DFT results

compound	space group	case	functional	work function [eV]	experiment
Zr2Ti3Ge4	Pnma	(1 0 1) surface plane	r2SCAN	3.92	-
Hf4NiN2	Cmcm	(012) surface, no spin	r2SCAN	4.11	-
Sc2Zr	C2/m	(1 0 0) surface plane	r2SCAN	2.85	-
TaFeSi	Pnma	(2 1 0) surface plane	r2SCAN	4.65	-
AuZn3	P63/mmc	(11-20) surface plane	r2SCAN	4.36	-
NaPt4Si4	I422	(310) surface	r2SCAN	4.20	-
ReSi (rhenium monosilicide)	P4/nmm	(1 0 1) surface plane	r2SCAN	5.04	-
Ho2Ir2Zn	Immm	(0 1 1) surface plane	r2SCAN	3.89	-
LaAg2Al2	P4/nmm	(1 1 1) surface plane	r2SCAN	3.67	-
Sr4In2N	I41/amd	(1 0 0) surface plane	r2SCAN	2.77	-
D03 Fe3Ga	-	(3 3 1) surface plane	r2SCAN	4.32	-
In3Te2	R-3m	(01-15) surface plane	RPBE	4.31	-
MgAl2Ge2	P-3m1	(0001) surface plane	r2SCAN	2.82	-
Mg3Al2	P4132	(1 0 0) surface plane	r2SCAN	3.86	-
Ti5O	C2/c	(2 1 -1) surface plane	r2SCAN	3.45	-
m-Ni4B3	-	(1 1 0) surface plane, spin polarisation off	RPBE	4.78	-
LuRu3B2	P6/mmm	(11-20) surface plane	r2SCAN	4.02	-
BaCu2Ga	R-3m	(10-17) surface plane	r²SCAN+rVV10	2.84	-
V6AuAl	Pm-3	(2 1 0) surface plane	r2SCAN	4.21	-
hcp cobalt	-	(10-11) surface plane	r2SCAN	4.76	Co (P63/mmc): work function 5 eV (UPS)
Li2CuAl	F-43m	(1 1 0) surface plane	r2SCAN	3.79	-
Cu (copper)	-	(3 3 1) surface plane	r²SCAN+rVV10	4.53	Cu (fcc, Fm-3m): work function 4.6 eV
Ta2NbOs	Fm-3m	(3 3 1) surface plane	r2SCAN	4.12	-
Ni16GeP5	P-1	(30-1) surface, no spin	r2SCAN	4.86	-
Fe2Pt3Al	Cmmm	(1 3 1) surface plane	r2SCAN	4.67	-
TaNbO4	Cmmm	(0 1 0) surface plane	r2SCAN	3.85	-
ThTaGe2	Pnma	(1 1 2) surface plane	r²SCAN+rVV10	4.08	-
SrCu3Si2	C2/m	(1 0 0) surface plane	r2SCAN	3.39	-
Hf4C3O	Cmmm	(2 0 1) surface plane	r²SCAN+rVV10	2.92	-
Pd3Se4	R-3m	(0001) surface plane	r2SCAN	5.98	-
NiRh3Cd2	R-3m	(0001) surface plane, spin polarisation off	r2SCAN	3.92	-
La2Rh3Al5	Ibam	(0 1 0) surface plane	r2SCAN	3.63	-